Simulation summary

Task: estimate the HSEsol result for Ni2S (Cmcm) (on the lattice of Ni2Se).
Answer: theoretical band gap 0.00 eV

Task: estimate the hybrid DFT (HSE06) result for AlCu (Cmcm) (on the lattice of SnCu).
Answer: theoretical band gap 0.00 eV
Measurements on unstrained AlCu (C2/m) find a band gap of 0 eV (metallic, no gap).

Task: estimate the DFT (LDA) result for Ti3S2Se4 (P-3m1).
Answer: theoretical band gap 0.00 eV

Q: What does hybrid DFT (HSE06) give for NbRhIr2 (P4/mmm) (on the lattice of NbRhCo2)?
A: The theoretical band gap is 0.00 eV.

Q: What does hybrid DFT (HSE06) give for Nb4InSiC2 (P-6m2) (on the lattice of Nb4InGaC2)?
A: The theoretical band gap is 0.00 eV.

Task: estimate the DFT (r2SCAN) result for PdCd (Pm-3m).
Answer: theoretical band gap 0.00 eV

Task: estimate the hybrid DFT (HSE06) result for TiMo (I4/mmm) (on the lattice of TiNb).
Answer: theoretical band gap 0.00 eV

Task: estimate the hybrid DFT (HSE06) result for Sc3Hf2AlRh6 (Immm) (-1.2% biaxial strain in the (010) plane).
Answer: theoretical band gap 0.00 eV

Q: What does ωB97X give for CuAlCOCl4 (P-1) (remark: doubtful: the cell may not be fully relaxed)?
A: The theoretical band gap is 10.81 eV.

Task: estimate the hybrid DFT (HSE06) result for h-MgO (P63/mmc).
Answer: theoretical band gap 4.98 eV
In the lab, MgO (rock salt, Fm-3m) shows a band gap of 7.7 eV.

Q: What does v2-sregTM give for SrCa5Te6 (C2/m)?
A: The theoretical band gap is 1.77 eV.

Q: What does DFT (LDA) give for Sc8Si3C3 (C2)?
A: The theoretical band gap is 0.00 eV.

Q: What does HSEsol+SOC give for BeZnGe2P2As2 (P1)?
A: The theoretical band gap is 1.45 eV.

Task: estimate the hybrid DFT (HSE06) result for Li4IrCu (I422).
Answer: theoretical band gap 0.00 eV

Task: estimate the rev-vdW-DF2 result for wolframite-type gallium tantalate (+1.2% biaxial strain in the (001) plane).
Answer: theoretical band gap 3.55 eV
In the lab, unstrained GaTaO4 (P2/c) shows a band gap of 4.61 eV (powder, diffuse reflectance).

Q: What does hybrid DFT (HSE06) give for InAl2NSb2 (Imm2)?
A: The theoretical band gap is 0.00 eV.

Q: What does HSEsol give for Na2PtI6 (R-3) (+1.5% uniaxial strain along [11-20])?
A: The theoretical band gap is 1.62 eV.

Task: estimate the hybrid DFT (HSE06) result for NaPS3 (Immm).
Answer: theoretical band gap 2.59 eV

Q: What does DFT (r2SCAN) give for ZrRhPdAl (I-4m2)?
A: The theoretical band gap is 0.00 eV.

Q: What does hybrid DFT (HSE06) give for double perovskite Ba2ScTaO6?
A: The theoretical band gap is 4.70 eV.
Experiment gives it a band gap of 4.66 eV (powder, diffuse reflectance).

Task: estimate the PBE0 result for SnPb3Te4 (Pm-3m).
Answer: theoretical band gap 1.19 eV

Task: estimate the OFR2 result for Mn3FeRh2 (P4/mmm).
Answer: theoretical band gap 0.00 eV

Q: What does hybrid DFT (HSE06) give for PbGeS2 (Amm2)?
A: The theoretical band gap is 1.19 eV.

Task: estimate the rVV10 result for ordered SiSe0.5S1.5 (P21).
Answer: theoretical band gap 2.61 eV

Q: What does hybrid DFT (HSE06) give for Cd3InGa2P3Se3 (Cm)?
A: The theoretical band gap is 1.45 eV.

Q: What does DFT (r2SCAN) give for BaInSb (Cmc21)?
A: The theoretical band gap is 0.39 eV.

Task: estimate the hybrid DFT (HSE06) result for K2InH5 (P4/mmm).
Answer: theoretical band gap 2.15 eV

Task: estimate the DFT (PBEsol) result for K2CaTa2O7 (I4/mmm).
Answer: theoretical band gap 2.06 eV

Q: What does hybrid DFT (HSE06) give for TiSnS4 (P2221)?
A: The theoretical band gap is 2.58 eV.

Task: estimate the r2SCAN+rVV10 result for Ge3S5Se (Cm).
Answer: theoretical band gap 0.48 eV

Q: What does QSGW give for ScInGaN3 (P3m1) (at 12 GPa)?
A: The theoretical band gap is 3.37 eV.

Task: estimate the DD-PBE0 result for NaLiRaSnSe4 (I-4) (+1.2% uniaxial strain along [001]).
Answer: theoretical band gap 3.23 eV